Simulation summary

1. PbNiC$_{2}$O$_{6}$ in R$\bar{3}$m, P = 2.5 GPa: HSE06 net spin moment 0.20 μB per atom
2. Co$_{3}$Rh$_{3}$Pt$_{2}$ in Pmm2: SOGGA net spin moment 1.04 μB per atom
3. PtNi in R-3m, spins ferromagnetic: PBEsol net spin moment 0.48 μB per atom; vs expt.: Ni0.5Pt0.5 (alloy, Fm-3m): saturation moment per atom = 0.22 μB (average moment per atom)
4. RaMnTeO$_{6}$ in P312, P = 6 GPa: SCAN net spin moment 0.33 μB per atom
5. MnC18N5H16O4 in P-1: LDA+U net spin moment 0.09 μB per atom
6. CrIr$_{3}$ in Pm$\bar{3}$m, +1.5% [111] uniaxial strain: OFR2 net spin moment 0.31 μB per atom
7. Tm$_{2}$PdPtP$_{2}$ in P$\bar{4}$m2: r²SCAN net spin moment 0.62 μB per atom
8. Ir$_{7}$Ni$_{3}$ in C2/m, biaxially strained by +2.25% in the (001) plane: BEEF-vdW net spin moment 0.24 μB per atom
9. Fe$_{2}$Si in P$\bar{6}$2m: mBEEF net spin moment 1.41 μB per atom
10. ordered CeSeBr$_{0.5}$Cl$_{0.5}$ in P$\bar{4}$m2, +1% [001] uniaxial strain: r²SCAN net spin moment 0.33 μB per atom
11. Co$_{5}$Si$_{3}$ in Cmmm: optB88-vdW net spin moment 0.08 μB per atom
12. CaNiO$_{2}$ in P4/mmm: PBEsol net spin moment 0.12 μB per atom
13. FeNi5 in Pmmm, +2.25% shear strain between [001] and [010]: PBEsol net spin moment 0.95 μB per atom
14. NiTa2O6 in Cmmm: PBEsol+SOC (remark: not the ground state) net spin moment 0.22 μB per atom
15. InCrFCl$_{2}$ in P4/mmm, 120° spiral spin structure: PBEsol net spin moment 0.00 μB per atom
16. Cr$_{2}$TaNb$_{2}$N$_{5}$ in P1: HSE06 net spin moment 0.42 μB per atom
17. Co$_{2}$PtSiGe in Amm2, P = 2 GPa: r²SCAN net spin moment 0.00 μB per atom
18. Mo$_{3}$Co$_{3}$Cu in R3m, P = 8 GPa: r²SCAN net spin moment 0.60 μB per atom
19. RhCo$_{6}$Al in P$\bar{6}$m2: r²SCAN net spin moment 1.33 μB per atom
20. MnRhAsO in Pmmn, ↑↓↑↓ spin order: GAM net spin moment 0.00 μB per atom
21. LaCoNb2O7Br in P4/mmm, -1.5% biaxial strain in the (001) plane: PBEsol net spin moment 0.25 μB per atom
22. Co$_{2}$Ir$_{2}$NiAg in Amm2, parallel (FM) spin order: optB88-vdW+SOC net spin moment 0.58 μB per atom
23. CdFeIr2 in Fm-3m: PBEsol+SOC net spin moment 1.03 μB per atom
24. Fe$_{2}$PbSi in P4/mmm: MS-B86bl net spin moment 0.99 μB per atom